DFT results

Formula	System	Theory	Remark	Highest zone-center phonon frequency [cm⁻¹]	expt.
InN	+1% biaxial strain in the (11-20) plane	GFN1-xTB (tight binding)	without LO-TO splitting	427	InN (F-43m): highest zone-centre phonon 457 cm⁻¹ (film, Raman scattering)